Calculated properties

TiAsI (space group P3m1), ultrathin sheet, layer count 2; LDA (remark: doubtful); IP 5.61 eV
Sr4As2O(100) surface (space group I4/mmm), 4.9-Å-thick slab; r2SCAN; IP 2.75 eV
SrPbCl4(11-20) surface (space group R-3m), 10.0-Å-thick slab; PBE0@PBE; IP 8.07 eV
Li2AgSb(100) surface (space group Cmcm), 12.1-Å-thick slab; HSE06@PBE; IP 3.64 eV
zinc-blende SnC(110) surface, hydrogen-terminated film, 7.1 Å thick; HSE06@PBE; IP 5.03 eV
Ge2Sb2Te5(010) surface (space group Cm), 6.0-Å-thick slab; HSE06; IP 4.51 eV
ordered Sn0.5Ge0.5(001) surface (space group Pmma), hydrogen-terminated film, 6.3 Å thick; rVV10; IP 5.10 eV
SnO2(0001) surface (space group P3121), 12.8-Å-thick slab; r2SCAN; IP 7.58 eV; vs measured: SnO2 (rutile, P42/mnm): ionisation energy = 8.5 eV
wurtzite ZnS(11-20) surface, 9.5-Å-thick slab; HSE06@PBE; IP 6.97 eV; vs measured: ZnS (phase not stated): ionisation energy = 7.5 eV (photothreshold)
ordered Mg0.75Zn0.25O(010) surface (space group C2/m), 7.5-Å-thick slab; HSE06@PBE; IP 5.96 eV
zinc-blende AlP(110) surface (space group F-43m), 7.8-Å-thick slab; PBE; IP 5.78 eV
ordered In0.5Ga0.5N(010) surface (space group Pmc21), 11.7-Å-thick slab; PBEsol; IP 5.15 eV
chalcopyrite CuGaS2(110) surface, 7.5-Å-thick slab; WC; IP 5.38 eV
ordered PbTe0.5Se0.5(110) surface (space group Pmc21), 12.9-Å-thick slab; LDA; IP 4.82 eV
A-type Sc2O3(0001) surface, 22.2-Å-thick slab; PBE; IP 6.81 eV
ordered Zr0.5Ti0.5O2(100) surface (space group Pmn21), 5.9-Å-thick slab; PBE; IP 7.50 eV
Bi4Sb2S9, sheet; PBEsol; IP 5.95 eV
RbInTe2, (101) film, about 8 Å thick, with Cs for the outermost Rb; PBEsol; IP 4.43 eV
BiSbI6 (space group R3), ultrathin sheet, layer count 2; r2SCAN+D3(BJ); IP 6.35 eV
Pb3SeTe2(10-10) surface (space group P-3m1), 3.9-Å-thick slab; HSE06@PBE; IP 4.53 eV
beta-GaS (space group P63/mmc), sheet, 3 layers; vdW-DF2; IP 6.13 eV; vs measured: GaS (P63/mmc): ionisation energy = 6.5 eV
InAlPAs(11-20) surface (space group R3m), 6.2-Å-thick slab; HSE06; IP 5.68 eV
Bi2SSe2 (space group R-3m), ultrathin sheet, layer count 2; HSE06; IP 5.93 eV
C2Si(11-20) surface (space group P3m1), 5.9-Å-thick slab; PW91; IP 5.13 eV